Calculated properties

crystal	space group	theory	E<sub>f</sub> [eV per atom]	observed
BeGa<sub>2</sub>O<sub>4</sub>	#11	DFT-r2SCAN	-2.29	-
Ti<sub>6</sub>C<sub>2</sub>N	#136	DFT-r2SCAN	-0.99	-
KCu2ScB2S6	P-3	DFT-HSE06	-0.94	-
HgIn	#221	DFT-PBEsol	-0.02	-
AgIn<sub>2</sub>AlTe<sub>4</sub>	#156	DFT-r2SCAN	-0.37	-
SeO<sub>2</sub> (selenium dioxide)	#40	r2SCAN+rVV10	-0.75	SeO2 (P42/mbc): formation enthalpy = -225.35 kJ/mol, or -0.77853 eV/atom (298 K)
WO<sub>3</sub> (tungsten trioxide)	#184	DFT-HSE06	-2.11	WO3 (yellow, P21/c): formation enthalpy = -840 kJ/mol (298 K)
Sc<sub>18</sub>CO<sub>6</sub>N<sub>11</sub>	#25	DFT-r2SCAN	-2.54	-
Zn<sub>5</sub>Be<sub>3</sub>Te<sub>8</sub>	#81	DFT-HSE06	-0.56	-
cubic Sc₃HfTc₂Al₂	Pn3̄m	DFT-r2SCAN	-0.43	-
Rb<sub>3</sub>AgAu<sub>3</sub>	#63	DFT-r2SCAN	-0.26	-
Hf<sub>2</sub>Te	#12	DFT-r2SCAN	-0.56	-
PaGe<sub>3</sub>	#221	DFT-r2SCAN	-0.41	-
GdAu<sub>3</sub>O<sub>6</sub>	#15	HSEsol	-0.97	-
Pb<sub>3</sub>Hf<sub>2</sub>S<sub>7</sub>	#62	r2SCAN+rVV10	-1.20	-
LiAlW<sub>2</sub>Si<sub>3</sub>N<sub>8</sub>	#8	DFT-r2SCAN	-1.13	-
LiAlTi<sub>2</sub>V<sub>2</sub>O<sub>8</sub>	#20	r2SCAN+U	-2.91	-
TlYS<sub>2</sub>	#166	r2SCAN+rVV10	-1.74	-
Mn<sub>3</sub>PtO<sub>6</sub>	#65	r2SCAN+U	-1.66	-
MgBe<sub>2</sub>O<sub>3</sub>	#62	DFT-HSE06	-2.78	-
ThMgNi4	F-43m	DFT-r2SCAN	-0.35	-
xenotime-type neodymium phosphate	-	r2SCAN+rVV10	-3.29	NdPO4 (monazite, P21/c): formation enthalpy = -1965 kJ/mol (powder, 298.15 K, high temperature drop solution calorimetry)
Sc2CuN	P4/mmm	DFT-r2SCAN	-1.15	-
Ni3TeO6	R3	r2SCANh	-1.36	formation enthalpy = -1265 kJ/mol (powder, 298 K, transpiration vapour pressure)
MgRuAlB6	Pbam	DFT-r2SCAN	-0.27	-
Nb2O5	P21/c	DFT-r2SCAN	-2.86	Nb2O5 (phase not stated): formation enthalpy = -1940 kJ/mol (298 K)
SiB2S3	R-3m	DFT-r2SCAN	-0.55	-
Cd<sub>2</sub>PI	#92	DFT-r2SCAN	-0.39	-
K<sub>4</sub>ZnGa<sub>12</sub>Sb<sub>4</sub>P<sub>6</sub>	#217	DFT-r2SCAN	-0.41	-
KPb<sub>4</sub>V<sub>3</sub>O<sub>12</sub>	#173	r2SCAN+U	-2.08	-
SiC (silicon carbide)	#164	DFT-HSE06	-0.15	SiC (β, cubic, F-43m): formation enthalpy = -65.3 kJ/mol (298 K)
LuBiO3	R-3	DFT-HSE06	-2.32	-